{"compound": "CdZnTe2", "space_group": "P3m1", "method": "bond-order (force field)", "G_VRH [GPa]": 19.15, "Hill-averaged Young's modulus [GPa]": 50.34, "elastic constant C11 [GPa]": 67.74, "elastic constant C12 [GPa]": 37.96, "elastic constant C13 [GPa]": 28.53, "elastic constant C33 [GPa]": 82.01}
{"compound": "Mo3S4Se2", "system": "2D sheet", "method": "GFN1-xTB (tight binding)", "average electron effective mass [m₀]": 0.56}
{"compound": "In2NSb", "space_group": "Cm", "system": "-3.6% uniaxial strain along [100]", "method": "DFT-PBEsol", "distance from N to its farthest first-shell neighbor [Å]": 2.251, "mean ε_trans [%]": 1.141}
{"compound": "In2O3", "space_group": "Pbca", "method": "PBE0", "theoretical band gap [eV]": 3.4, "expt.": "In2O3 (Ia-3): band gap 2.8 eV (indirect)"}
{"compound": "orthorhombic Na2GeO3", "space_group": "Cmc21, No. 36", "system": "-1.5% biaxial strain in the (001) plane", "method": "DFT-r2SCAN", "lattice parameter a [Å]": 10.69, "b [Å]": 6.115, "c-axis lattice parameter [Å]": 4.953, "theoretical density [g/cm^3]": 3.418, "average nearest-neighbor distance [Å]": 1.908, "smallest first-neighbour distance of germanium [Å]": 1.719, "expt.": "Na2GeO3 (Cmc21): a = 10.85, b = 6.21, c = 4.91 Å (diffraction, on the paper's own axes); unstrained Na2GeO3 (orthorhombic, Cmc21): density 3.31 g/cm³"}
{"compound": "orthorhombic GeSi2O6", "space_group": "C222, No. 21", "method": "HSE06@PBE", "theoretical smallest valence-to-conduction band gap at the same k-point [eV]": 6.622}
{"compound": "monoclinic Ta4Co7Cu", "space_group": "C2/m, No. 12", "system": "-0.5% biaxial strain in the (100) plane", "method": "DFT-PBEsol", "density of states N(E) averaged over approximately E_F ± 0.4 eV [states/eV per atom]": 1.345, "strain energy [meV per atom]": 1.115, "⟨σ_∥⟩ (tension positive) [GPa]": -2.606}
{"compound": "Mg2GeSiO6", "space_group": "R3", "method": "MACE-MPA-0 (machine-learned potential)", "G_VRH [GPa]": 105.6, "Hill-averaged Young's modulus [GPa]": 263.9, "elastic constant C11 [GPa]": 372.1, "elastic constant C12 [GPa]": 131.6, "elastic constant C13 [GPa]": 70.46, "elastic constant C33 [GPa]": 309.6}